Calculated properties

Within HSE06, Co on the Si site (CoSi) in In2Si2O7 (indium pyrosilicate) [Fd-3m, cubic] (1 out of 8) (remark: doubtful) is found to have a calculated maximum bandgap in the neighbourhood of the Fermi energy of 2.506 eV. Sc on the Ga site (ScGa) (site 2 of 2) in monoclinic gallium sesquiselenide (1 out of 20) was studied in HSE06, where its calculated maximum bandgap in the neighbourhood of the Fermi energy equals 2.178 eV and its calculated energy gap between occupied and unoccupied states equals 2.178 eV. Experimentally, undoped Ga2Se3 (β, Cc) has a band gap of 1.98 eV (300 K, electrical). Within B3LYP+SOC, a neutral vacant S site (VS) in Sn2PbSSe2 [I4/mmm, tetragonal] (cell size N_atoms = 30) is found to have a calculated maximum bandgap in the neighbourhood of the Fermi energy of 0.425 eV and a calculated energy gap between occupied and unoccupied states of 0.425 eV. Sn on the As site (SnAs) in AlNa3As2 [Ibam, orthorhombic] (1 out of 16) was studied in r2SCAN+rVV10, where its calculated maximum bandgap in the neighbourhood of the Fermi energy equals 0.673 eV and its calculated energy gap between occupied and unoccupied states equals 0.284 eV. Within PBEsol, Ge on the Al site (GeAl) in chalcopyrite silver aluminium diselenide [I-42d, tetragonal] (1 out of 10) is found to have a calculated maximum bandgap in the neighbourhood of the Fermi energy of 0.460 eV and a calculated energy gap between occupied and unoccupied states of 0.000 eV. Experimentally, undoped AgAlSe2 (I-42d) has a band gap of 2.7 eV (powder, diffuse reflectance). Cd substituting for Al in GeAl2O4 [Ama2] (1 in 12) was studied in HSE06, where its calculated maximum bandgap in the neighbourhood of the Fermi energy equals 2.525 eV, its calculated energy gap between occupied and unoccupied states equals 2.050 eV, its total spin magnetic moment of the cell equals 1 μB and its largest on-site spin moment equals 0.193 μB. CrTe2I [C2/m, monoclinic] was studied in LDA, where its calculated maximum bandgap in the neighbourhood of the Fermi energy equals 0.207 eV and its calculated energy gap between occupied and unoccupied states equals 0.207 eV. A neutral vacant O site (VO) in SrB2MnO6 [R-3, rhombohedral] (cell size N_atoms = 40) was studied in MS1, where its calculated maximum bandgap in the neighbourhood of the Fermi energy equals 1.301 eV and its calculated energy gap between occupied and unoccupied states equals 1.301 eV. Within r²SCAN, Zn6Cd3Se3AsTe5 [P1, triclinic] (two solute atoms near each other) is found to have a calculated maximum bandgap in the neighbourhood of the Fermi energy of 1.068 eV and a calculated energy gap between occupied and unoccupied states of 0.000 eV. Within sX-LDA, neutral S on the Cl site (SCl) in CrSCl (chromium thiochloride) [Pmmn, orthorhombic] (cell size N_atoms = 24) (remark: doubtful) is found to have a calculated maximum bandgap in the neighbourhood of the Fermi energy of 1.063 eV, a calculated energy gap between occupied and unoccupied states of 1.063 eV, a total spin magnetic moment of the cell of 23 μB and a largest on-site spin moment of 3.442 μB. A neutral vacant Al site (VAl) in AlB3N4 [P-43m, cubic] (cell size N_atoms = 64) was studied in LDA, where its calculated maximum bandgap in the neighbourhood of the Fermi energy equals 2.507 eV and its calculated energy gap between occupied and unoccupied states equals 0.489 eV. P substituting for S (site 2 of 6) in Cd2HgS3 [Cm] (1 in 18) was studied in HSE06, where its calculated maximum bandgap in the neighbourhood of the Fermi energy equals 1.337 eV and its calculated energy gap between occupied and unoccupied states equals 0.000 eV. Within PBEsol0, Zn2Cd6S2AsSe5 [Pm, monoclinic] (two solute atoms near each other) (remark: doubtful: the cells may be in different spin or electronic states, so their differences needn't come from the stated change) is found to have a calculated maximum bandgap in the neighbourhood of the Fermi energy of 0.320 eV. In2CdS2Se2 [C2, monoclinic] was studied in r2SCAN-L, where its calculated maximum bandgap in the neighbourhood of the Fermi energy equals 1.489 eV and its calculated energy gap between occupied and unoccupied states equals 1.489 eV. As measured, In2CdS2Se2 (phase not stated) has a band gap of 1.95 eV (298 K). Within HSE06, Be on the Si site (BeSi) (site 1 of 2) in SiO2 (silicon(IV) oxide) [P-1, triclinic] (1 out of 12) is found to have a calculated maximum bandgap in the neighbourhood of the Fermi energy of 5.096 eV, a calculated energy gap between occupied and unoccupied states of 2.270 eV, a total spin magnetic moment of the cell of 2 μB and a largest on-site spin moment of 0.414 μB. In experiments on undoped SiO2 (phase not stated), the band gap is 9.0 eV (300 K). Hg on the Zn site (HgZn) in Au2ZnF8 [P21/c, monoclinic] (1 out of 4) was studied in DD-RSH-CAM, where its calculated maximum bandgap in the neighbourhood of the Fermi energy equals 7.531 eV and its calculated energy gap between occupied and unoccupied states equals 7.531 eV. Ga2In2Se3Te [P3m1, trigonal] was studied in HSE06+D3(BJ), where its calculated maximum bandgap in the neighbourhood of the Fermi energy equals 1.094 eV and its calculated energy gap between occupied and unoccupied states equals 1.094 eV. Within PBE0, a neutral native H interstitial (H_i) in K2HN3C3O3 [Cmcm, orthorhombic] (cell size N_atoms = 24) is found to have a calculated maximum bandgap in the neighbourhood of the Fermi energy of 3.890 eV, a calculated energy gap between occupied and unoccupied states of 2.675 eV, a total spin magnetic moment of the cell of 1 μB and a largest on-site spin moment of 0.185 μB. Experimentally, undoped K2HN3C3O3 (Cmcm) has an optical gap of 4.94 eV (UV absorption cut-off edge). A neutral native Cs interstitial (Cs_i) in CsSrF3 (cesium strontium trifluoride) [P4/mbm, tetragonal] (cell size N_atoms = 30) was studied in PBEsol, where its calculated maximum bandgap in the neighbourhood of the Fermi energy equals 6.151 eV and its calculated energy gap between occupied and unoccupied states equals 0.000 eV. Within DSH, MoSc6O12 [R-3, rhombohedral] is found to have a calculated maximum bandgap in the neighbourhood of the Fermi energy of 4.856 eV and a calculated energy gap between occupied and unoccupied states of 4.856 eV. Within HSE06, pyrochlore lutetium dititanate is found to have a calculated maximum bandgap in the neighbourhood of the Fermi energy of 4.428 eV and a calculated energy gap between occupied and unoccupied states of 4.428 eV. Ba on the Ca site (BaCa) in CaAl4O7 (monocalcium dialuminate) [C2/c, monoclinic] (1 out of 4) was studied in OFR2, where its calculated maximum bandgap in the neighbourhood of the Fermi energy equals 3.954 eV and its calculated energy gap between occupied and unoccupied states equals 3.954 eV. N on the O site (NO) (site 7 of 8) in W2CuLaO8 [P-1, triclinic] (1 out of 16) was studied in PBEsol, where its calculated maximum bandgap in the neighbourhood of the Fermi energy equals 1.623 eV and its calculated energy gap between occupied and unoccupied states equals 0.115 eV. Within HSE06, Pb2SnS2Se [Pm] is found to have a calculated maximum bandgap in the neighbourhood of the Fermi energy of 0.463 eV and a calculated energy gap between occupied and unoccupied states of 0.463 eV. Within HSE06, a neutral native Mg interstitial (Mg_i) in Mg2OS [Pmmn, orthorhombic] (cell size N_atoms = 32) (remark: doubtful: the moment doesn't fit the electron count, so bands are partly filled on this k-mesh) is found to have a calculated maximum bandgap in the neighbourhood of the Fermi energy of 3.044 eV, a calculated energy gap between occupied and unoccupied states of 0.000 eV, a total spin magnetic moment of the cell of 0.750 μB and a largest on-site spin moment of 0.163 μB. Within evGW@r2SCAN, BaBF5 [Pmn21] is found to have a calculated maximum bandgap in the neighbourhood of the Fermi energy of 12.47 eV and a calculated energy gap between occupied and unoccupied states of 12.47 eV. Zn4CdMgO6 [P3, trigonal] was studied in LDA, where its calculated maximum bandgap in the neighbourhood of the Fermi energy equals 0.791 eV and its calculated energy gap between occupied and unoccupied states equals 0.791 eV. Within HSE06, Ga on the Tl site (GaTl) in TlHgCsCl6 [P312, trigonal] (1 out of 6) is found to have a calculated maximum bandgap in the neighbourhood of the Fermi energy of 3.313 eV and a calculated energy gap between occupied and unoccupied states of 3.313 eV. Mo substituting for Ta in Na2TaBiO6 [R3] (25% Mo) was studied in HSE06, where its calculated maximum bandgap in the neighbourhood of the Fermi energy equals 1.925 eV and its calculated energy gap between occupied and unoccupied states equals 0.000 eV. Within DD-r2SCANH, As on the Te site (AsTe) (site 2 of 3) in Cd2Mg2SeTe3 [C2, monoclinic] (1 out of 12) is found to have a calculated maximum bandgap in the neighbourhood of the Fermi energy of 1.194 eV, a calculated energy gap between occupied and unoccupied states of 1.095 eV, a total spin magnetic moment of the cell of 1 μB and a largest on-site spin moment of 0.303 μB. N substituting for O (1-fold site) in AgCrO3F [C2/m] (8.33% N) was studied in DD-RSH-CAM (remark: doubtful), where its calculated maximum bandgap in the neighbourhood of the Fermi energy equals 2.832 eV, its calculated energy gap between occupied and unoccupied states equals 2.832 eV, its total spin magnetic moment of the cell equals 1 μB and its largest on-site spin moment equals 1.650 μB. Within WC, S on the Br site (SBr) (3-fold site) in ordered Cs0.6Li0.4Br [Cm, monoclinic] (1 out of 15) is found to have a calculated maximum bandgap in the neighbourhood of the Fermi energy of 3.281 eV and a calculated energy gap between occupied and unoccupied states of 0.448 eV.